DFT results

According to PBEsol, Hf2GeSiO8 [I-4, #82] has an energy of formation of -2.99 eV per atom. At the LDA level, Ge3N4 [P31c] (+2% biaxial strain in the (0001) plane, other dimensions held) shows a mean electron mass of 0.24 electron masses. According to PBEsol, a sheet of TeMoO6 has a lattice constant a of 3.738 Å, a lattice constant b of 3.800 Å, a mean distance to the nearest neighbour of 1.813 Å, a height between the outermost atoms of 6.337 Å and a longest distance from Te to its first shell of neighbours of 1.985 Å. According to SevenNet-0 (machine-learned potential), WMo [Cmme, #67] (-1.6% biaxial strain parallel to (001)) has a lowest optical phonon at the zone centre (negative if imaginary) of 59.32 cm⁻¹. According to PBEsol, GeSi3 [P-6m2, #187] (+1.5% biaxial strain parallel to (11-20)) has a strain normal to the (11-20) plane of -0.665 %. According to rSCAN, SnSiO4 [P63mc] (remark: doubtful: it includes the strain energy of another functional's geometry) has an energy of formation of -2.21 eV per atom. When ZnS (phase not stated) is measured, the static permittivity is 8 (polycrystal, Irtran 2, at 8.5-12 GHz). At the PBE level, 15R-ZnS [R3m] shows a static permittivity of 9.3. At the PBE level, W2MoSi6 [C222, #21] (+0.5% biaxial strain parallel to (001)) shows a lattice constant a of 4.640 Å, a lattice constant b of 8.045 Å, a lattice constant c of 6.615 Å, a density of 8.503 g/cm³, a mean distance to the nearest neighbour of 2.571 Å and a shortest distance from Si to its first shell of neighbours of 2.564 Å. According to BLYP, YZnGaO4 [R3m, #160] (-0.8% biaxial strain parallel to (10-10)) (remark: doubtful) has a hole mass (harmonic mean over directions) of 1.691 m_e. According to LDA, a sheet of In2TeSe (-1% biaxial strain in its plane) has a theoretical band gap of 1.35 eV. When unstrained NaF (Fm-3m) is measured, the band gap is 11.5 eV. According to GW (G₀W₀@PBE), rock-salt sodium fluoride [Fm-3m, #225] (uniaxial strain ε = -1% along [110]) has a theoretical smallest direct gap of 10.38 eV. When CrP (Pnma) is measured, the volume is 12.47 Å³/atom (diffraction). At the PBEsol level, MnP-type chromium monophosphide [Pnma, #62] shows a volume of 11.7 Å³ per atom.